When RuLaBa2O6 (space group #148) (uniaxial strain ε = -1.6% along [1-100]) is calculated with vdW-DF2, the net magnetic moment μ is 0.30 Bohr magnetons per atom. We ran WC on AgRhF6 (space group #148) and found that its cell volume per atom is 13.6 A^3/atom. We ran EAM (force field) on Ni6Ti7 (space group #166) and found that its cell volume per atom is 14.2 A^3/atom. We ran PBEsol+SOC on Al2MnV (space group #123) ((001) plane strained biaxially by +3%) and found that its net magnetic moment μ is 0.50 Bohr magnetons per atom. When TiZrHf2O8 (space group #111) ((001) plane strained biaxially by +1%) is calculated with DFT (r2SCAN), the calculated minimum direct energy gap is 3.876 eV. We ran hybrid DFT (HSE06) on Sn3Pb3SSe5 (space group #156) and found that its unit-cell parameter a is 4.280 Å, its c is 21.15 Å, its density is 6.951 g/cm^3 and its avg. NN distance rNN is 2.958 Å. We ran hybrid DFT (HSE06) on rock salt zirconium nitride (space group #225) (sheared by +1.5% between the [001] and [110] axes) and found that its calculated band gap is 0.00 eV. When unstrained ZrN (Fm-3m) is measured, the band gap is 0 eV (a metal, no gap). When Sn2HgCdCu4Se4Te4 (space group #38) is calculated with DFT (r2SCAN), the cell volume per atom is 27.4 A^3/atom. When Cd2AgSbSe4 (space group #8) is calculated with hybrid DFT (HSE06), the heat of formation is -0.42 eV/atom. We ran mTASK on MoWO6 (space group #160) ((0001) plane strained biaxially by -1%) and found that its calculated minimum direct energy gap is 2.948 eV. When NiAs-type MgS (space group P63/mmc) is calculated with hybrid DFT (HSE06), the cell volume per atom is 17.5 A^3/atom. As measured, MgS (Fm-3m) has a volume of 17.61 Å³/atom (diffraction). When PdFeHf2P2 (space group #115) is calculated with PET-OMat-S (machine-learned potential), the heat of formation is -0.78 eV/atom.